According to MACE-MPA-0 (machine-learned potential), Ba3Bi2O7 (I4/mmm) (+3% biaxial strain in the (001) plane) has an atomic volume of 19.2 Å^3/atom.
According to SG4, Ni2CuSn (Fm-3m) (biaxially strained by -3% in the (111) plane) has an atomic volume of 12.4 Å^3/atom. In the lab, unstrained Ni2CuSn (Fm-3m) shows a volume of 13.05 Å³/atom (diffraction).
At the DFT-PBEsol level, In6P3NSb2 (P3m1) shows an atomic volume of 26.4 Å^3/atom.
At the DFT-HSE06 level, HfZrZn12In2 (I4/mmm) shows an atomic volume of 17.2 Å^3/atom.
According to r2SCAN+rVV10, GeH3BrClF (Pnma) has an atomic volume of 19.0 Å^3/atom.
At the MACE-MPA-0 (machine-learned potential) level, tetragonal pentamolybdenum trisilicide (I4/mcm) shows an atomic volume of 14.3 Å^3/atom. In experiments on it, the volume is 14.17 Å³/atom (diffraction).
According to r2SCAN-L, Sr2CoBiO6 (I4/m) (remark: doubtful) has an atomic volume of 12.8 Å^3/atom.
According to DFT-PBEsol, SrCaCoMoO6 (P42/m) has an atomic volume of 11.6 Å^3/atom.
At the r2SCAN+D3(BJ) level, C18H10Br2N2O4 (P21/c) (pressure: 2 GPa) shows an atomic volume of 9.9 Å^3/atom. When C18H10Br2N2O4 (P21/c) at ambient pressure is measured, the volume is 11.17 Å³/atom (298 K, diffraction).
At the DFT-PBEsol level, Bi2GeO5 (Cmc21) (-2.4% axial strain in the [010] direction) shows an atomic volume of 14.3 Å^3/atom. As measured, unstrained Bi2GeO5 (Cmc21) has a volume of 14.46 Å³/atom (diffraction).
At the DFT-r2SCAN level, lead(II) oxide (Fm-3m) shows an atomic volume of 17.8 Å^3/atom. As measured, PbO (P4/nmm) has a volume of 19.65 Å³/atom (30 K, diffraction).
According to DFT-HSE06, Zr3W3Ir2 (Pmm2) has an atomic volume of 17.2 Å^3/atom.
At the rSCAN level, Ag3BiSe4 (P-43m) shows an atomic volume of 28.2 Å^3/atom.
At the DFT (LDA) level, MgHg3Se3Te (Amm2) shows an atomic volume of 29.5 Å^3/atom.
According to DFT-r2SCAN, Ti4HfSiN2 (P-6m2) has an atomic volume of 13.5 Å^3/atom.
According to DFT-HSE06, Sc2C (P-3m1) (at 16 GPa) has an atomic volume of 15.5 Å^3/atom.